Formula	Space group	System	Theory	Remark	Volume per atom [A^3/atom]	lab value
Zr3SiSe	Cmcm	+0.8% biaxial strain in the (001) plane	vdW-DF3-opt1	-	20.6	-
SrN3F	#11	-	PBEsol	-	14.3	-
Sc2AlHg	Fm-3m	-	MS0	-	20.7	-
SnSi2Ge3	#8	(001)-plane biaxial strain: +2%	PBEsol	-	24.1	-
In6SbAs5	#8	-	r2SCAN	-	30.0	-
ordered NbSi0.75Ge0.25Te	#121	-	rVV10	-	22.0	-
BiBa	#187	-	r2SCAN+D3(BJ)	-	45.2	-
Sn3CdO4	#38	(001)-plane biaxial strain: -1%	rVV10	-	18.1	-
Ni2RuW	#139	-	r2SCAN+rVV10	-	12.4	-
Li2NaF3	#139	-	r2SCAN-L	-	10.3	-
SnZn2O4	#55	-	r2SCAN+rVV10	-	11.4	-
AlLiI4	#82	(100)-plane biaxial strain: -1%	r2SCAN	-	40.9	-
Pt2TiCaGe	#119	-	HSE06	-	18.9	-
NbSr2O4	#139	-	TM	-	14.6	-
CuCoTa10	#12	-	HSE06	-	17.1	-
ordered Si0.125Ge0.875	#115	uniaxial [110] strain of -2%	HSE06	-	22.3	-
Au4Cr	#12	-	HISS	-	17.3	-
GaBr2I	#2	under 4 GPa	r2SCAN+rVV10	-	28.5	-
BaZnO2	Cmcm	+1% biaxial strain in the (010) plane	PBEsol+D3(BJ)	-	15.2	unstrained BaZnO2 (P3121): volume = 16.84 Å³/atom (diffraction)
ZrMg2O4	#74	-	vdW-DF3-opt2	-	11.9	-
Al6As5Sb	P3m1	-	GFN1-xTB (tight binding)	-	22.2	-
NaBr3	#2	-	B1WC	-	33.4	-
Fe4Al3Si	P4/mmm	-	HSE06	doubtful: it relaxed to a cell whose proportions differ from the given one's by over 8%	12.0	-
Au2PtBa3Sb3	#155	-	r2SCAN	-	31.0	-
KNaLiAsS4	I-4	-	r2SCAN	-	23.9	-
PtRuCaSi2	#119	-	HSE06	-	16.7	-
Cr2AgScO8	#119	under 2.5 GPa	PET-OMat-S (machine-learned potential)	-	12.5	-
Ti2Co2Cu	Immm	-	PET-OMat-S (machine-learned potential)	-	13.4	-
InPdNi2	#123	-	HSE06	doubtful: it relaxed to a cell whose proportions differ from the given one's by over 8%	14.7	-
SrIn2I4	C2/m	-	rVV10	-	42.3	-
HfSe2	#62	-	r2SCAN	-	21.0	-
NiGe2	#225	-	HISS	-	14.9	-